Simulation summary

At the DFT-PBE level, Co6FePt7 in P4/mmm (-0.5% biaxial strain in the (001) plane) shows a volume of 13.5 Å^3/atom.
According to DFT-PBEsol, In2N7Sc4Y in R3m (-2% biaxial strain in the (11-20) plane) has a strain component in the direction normal to (11-20) of 1.189 %.
According to rev-vdW-DF2, orthorhombic GeS has a volume of 20.9 Å^3/atom. Experimentally, it has a volume of 20.54 Å³/atom (diffraction).
At the DFT-r2SCAN level, SrHf5 in P2/m shows an a of 6.122 Å, a lattice parameter b of 3.180 Å, a unit-cell parameter c of 7.812 Å, a calculated density of 10.76 g cm⁻³, an average nearest-neighbour interatomic distance of 3.055 Å and an angle β between the conventional lattice vectors a and c of 96.14 °.
According to Stillinger-Weber (force field), ordered Cd0.2Hg0.4Zn0.4S in Imm2 (remark: without LO-TO splitting) has a maximum zone-center phonon frequency (no LO-TO splitting) of 448 cm-1.
According to DFT-PBEsol, B4Rh5 in P6_3/mmc has a volume of 10.6 Å^3/atom. In the lab, it shows a volume of 10.72 Å³/atom (diffraction).
According to PET-OMat-S (machine-learned potential), Rb2MnTe2 in Ibam (-0.75% biaxial strain in the (001) plane) has an E(ε) − E(0) of 0.459 meV per atom and a ⟨σ_∥⟩ (tension positive) of -0.247 GPa.
According to DFT-PBE, hexagonal La2O3 in P-3m1 (remark: doubtful) has a m_e* of 1.49 m_e.